Calculations on MgTiS<sub>3</sub> (space group P1, no. 1) with DFT-r2SCAN yield a longest distance from Mg to its first shell of neighbours of 2.649 Å. With PET-OMat-S+D3(BJ) (machine-learned potential), we obtain for Al<sub>4</sub>Te<sub>2</sub>SeS (space group P3m1, no. 156) a bulk modulus of 27 GPa. With DFT-PBE, we obtain for Ca<sub>3</sub>CdF<sub>8</sub> (space group Pm-3m, no. 221) a volume of 14.0 Å³ per atom. In the lab, Ga0.75Al0.25As (alloy, F-43m) shows a band gap of 1.81 eV (film, 300 K, direct, reflectivity). With DFT-PBE, we obtain for Ga<sub>3</sub>AlAs<sub>4</sub> (space group Pm, no. 6) (+2% equibiaxial strain in (001)) a calculated band gap of 0.61 eV. Calculations on Y<sub>2</sub>InGaO<sub>6</sub> (space group P-6m2, no. 187) (-2% equibiaxial strain in (0001)) with DFT-PBEsol yield a hole mass (harmonic mean over directions) of 1.262 m_e, an energy relative to the unstrained cell of 8.268 meV/atom and a mean in-plane stress, positive in tension of -5.044 GPa. Calculations on La<sub>3</sub>LuO<sub>6</sub> (space group R-3, no. 148) with SevenNet-0 (machine-learned potential) (remark: without LO-TO splitting) yield a highest zone-center phonon of 541 cm⁻¹. Calculations on Ga<sub>4</sub>TeSe<sub>2</sub>S (space group P3m1, no. 156) with PBEsol+D3(BJ) yield a hole mass (harmonic mean over directions) of 0.269 m_e. Calculations on PtPdBr<sub>8</sub> (space group Imm2, no. 44) with PET-MAD-S 1.6 (machine-learned potential) yield a lowest optical phonon at the zone centre (negative if imaginary) of 22.49 cm⁻¹. Calculations on a sheet of Zn2PI with DFT-PBEsol (remark: doubtful) yield an ionization energy of 4.43 eV. In experiments on Ti (P63/mmc), the bulk modulus is 105.1 GPa (isothermal). Calculations on Ti (space group Fm-3m) with DFT-r2SCAN yield a bulk modulus of 112 GPa. Calculations on SnGa2O4 (space group Ama2) with DFT (LDA) (remark: doubtful: it includes the strain energy of another functional's geometry) yield a formation energy of -1.85 eV per atom. With DFT-r2SCAN, we obtain for Na<sub>2</sub>Cr<sub>3</sub>TaO<sub>8</sub> (space group R-3m, no. 166) a magnetic moment of 0.64 μB per atom. Calculations on SnSi<sub>5</sub> (space group P3m1, no. 156) (at p = 3 GPa) with DFT-PBEsol yield a volume of 21.4 Å³ per atom. Experiment gives SiC (R3m) a volume of 10.33 Å³/atom (diffraction). With non-SCC DFTB (tight binding), we obtain for rock salt SiC a volume of 11.4 Å³ per atom. Calculations on Li<sub>2</sub>Cr<sub>3</sub>VO<sub>8</sub> (space group C2/m, no. 12) with PBE+U yield a formation energy of -2.39 eV per atom. With LAK, we obtain for Pd<sub>12</sub>Sn<sub>3</sub>Sb (space group Pmm2, no. 25) a density of states within about 0.4 eV of the Fermi level of 0.398 states/eV per atom. Calculations on B2 RuTi with RPBE yield an elastic constant C44 of 83.42 GPa, a Poisson's ratio (Hill average) of 0.283, a longitudinal speed of sound in a polycrystal of 6.427 km/s, a transverse speed of sound in a polycrystal of 3.537 km/s and an elastic Debye temperature of 477.1 K. Calculations on Ti4Si3Ge (space group P2/m) (+1.2% biaxial strain in the (001) plane) with PET-OMat-S (machine-learned potential) yield an energy relative to the unstrained cell of 2.030 meV/atom and a mean in-plane stress, positive in tension of 1.726 GPa. Calculations on trigonal Mo3ReS6Se2 (space group P3m1) with DFT (LDA) yield a density of states within about 0.4 eV of the Fermi level of 0.216 states/eV per atom. Calculations on CuIn3As2Se2 (space group P-4m2) with DFT-PBEsol yield a volume of 26.2 Å³ per atom. Calculations on NaLaHf2O6 (space group Imm2) with SevenNet-0 (machine-learned potential) yield a volume of 13.5 Å³ per atom. With PBE+D3(BJ), we obtain for MoReTe<sub>4</sub> (space group Cm, no. 8) (-1% uniaxial deformation along [010]) a lattice constant a of 14.31 Å, a lattice constant b of 3.355 Å, a lattice constant c of 6.211 Å, a density of 8.971 g/cm³, a mean distance to the nearest neighbour of 2.690 Å and a shortest distance from Re to its first shell of neighbours of 2.654 Å. With PBE+U, we obtain for EuNi<sub>3</sub>C (space group Imma, no. 74) a lattice constant a of 4.887 Å, a lattice constant b of 7.032 Å and a lattice constant c of 8.155 Å. Calculations on W<sub>4</sub>MoN<sub>5</sub> (space group P-6m2, no. 187) (+1.6% equibiaxial strain in (0001)) with DFT-PBEsol (remark: doubtful) yield an energy relative to the unstrained cell of 9.293 meV/atom.